tetragonal BaTiO₃, -1% uniaxial deformation along [100] by r2SCAN -> atomic volume 13.0 Å^3/atom [measured: unstrained BaTiO3 (P4mm): volume = 12.86 Å³/atom (diffraction)]
NiHgF₃ (nickel mercury fluoride) in #221 by PBE+U -> atomic volume 13.8 Å^3/atom